Computed values

Formula, Symmetry, System, experiment, Functional, Remark, Result
ordered Sb2S0.5Te2.5, #12, "atomically thin sheet, 1 monolayer", -, r2SCAN+D3(BJ), -, VBM depth below vacuum 4.95 eV
strontium orthostannate (Sr2SnO4), #138, "substitutional vanadium on the tin site, 1 of 4 replaced", "undoped Sr2SnO4 (Cmce): optical gap 4.6 eV (roughly, at an unstated temperature, by optical absorption)", HSE, doubtful, calculated widest band gap in the vicinity of the Fermi level 3.059 eV
magnesium indium selenide (MgIn2Se4), #121, "(101) facet, slab thickness = 15.5 Å", -, GGA-PBEsol, -, VBM depth below vacuum 5.83 eV
Zn2SiO5, #8, "substitutional aluminum on the zinc site, 1 of 8 replaced", -, r2SCAN+D3(BJ)-ATM, -, total spin moment per cell 1 Bohr magnetons; maximum site-projected spin moment 0.504 Bohr magnetons
KNa4I5, I4/mmm, -, -, MS-PBEl, doubtful: it includes the strain energy of another functional's geometry, enthalpy of formation -1.39 eV atom⁻¹
CaPtN, #131, "neutral nitrogen self-interstitial, cell size N_atoms = 24", -, HSEsol, -, D(E) averaged from about 0.4 eV below to about 0.4 eV above E_F 0.260 states/eV per atom
PtNi2Sn4, #166, "(10-11) facet, slab thickness = 10.7 Å", -, r2SCAN+rVV10, doubtful: it includes the strain energy of another functional's geometry, γ_surf 1.21 J m-2
indium bismuthide (InBi), #129, "substitutional phosphorus on the bismuth site, 1 of 16 replaced", -, LDA, doubtful: it includes the strain energy of another functional's geometry, substitution energy 0.46 eV
InGa4AlSb6, Cm, "(010) surface, 6.5 Å film", -, HSE, -, mean NN distance 2.653 Å; separation of the film's two opposite outermost atomic planes 5.088 Å; minimum interatomic distance 2.613 Å
Pt5Sn, Cmmm, -, -, r2SCAN+SOC, -, enthalpy of formation -0.20 eV atom⁻¹
ScPt2In, P4/mmm, "(110) surface, 7.3 Å film", -, r²SCAN, -, calculated bandgap 0.00 eV
Ni5InSn2, #65, -, -, PET-OMat-S (machine-learned potential), -, average volume per atom 14.4 Å³ per atom
BaMgAsH, P4/nmm, "neutral As vacancy, 32-atom cell, from the pure elements", -, MACE-MPA-0 (machine-learned potential), -, energy of formation 3.25 eV
Ir2Ni, #139, "(001) facet, slab thickness = 10.8 Å", -, GGA-PBEsol, -, γ_surf 3.43 J m-2
Mn5BeTe6, Cm, -, -, GGA-PBEsol, not the ground state, average volume per atom 28.9 Å³ per atom
CdHg2Te3, #36, -, -, PET-OMAD-S (machine-learned potential), -, average volume per atom 34.5 Å³ per atom
Li3LaNb4O12, #204, "substitutional zirconium on the niobium site, 1 of 8 replaced", -, BEEF-vdW, -, D(E) averaged from about 0.4 eV below to about 0.4 eV above E_F 0.191 states/eV per atom
Cd2Zn2S3Se, #156, "neutral xenon interstitial defect, supercell size: 32 atoms, reference: pure elements", -, r2SCAN+D4, doubtful: it includes the strain energy of another functional's geometry, energy of formation 5.33 eV
β-Al2TiO5, Cmcm, "Ru substituting for Ti, 1 in 6", -, LDA, -, total spin moment per cell 2 Bohr magnetons; maximum site-projected spin moment 1.367 Bohr magnetons
CdSn4Se5, #87, "(100) facet, slab thickness = 9.3 Å", -, HSE, -, calculated minimum direct energy gap 1.451 eV
Ti3Cu4Ge2, #157, "neutral antisite copper on the titanium sublattice, supercell size: 27 atoms, reference: pure elements", -, PET-MAD-S 1.6 (machine-learned potential), -, energy of formation 1.88 eV
TiGa2, #141, "(001) facet, slab thickness = 12.1 Å", -, r²SCAN, -, work function 4.10 eV
Ti3B4, #71, "(010) facet, slab thickness = 8.1 Å", -, MS-B86bl, -, work function 4.14 eV
potassium oxide (K2O), #136, -, "K2O (CaF2 type, Fm-3m): density 2.32 g/cm³", HSE, -, lattice parameter a 6.091 Å; c 4.196 Å; crystallographic density D_x 2.010 g/cm^3; mean NN distance 2.656 Å; mean nearest-neighbour (NN) distance of potassium for a coordination number of 3 2.663 Å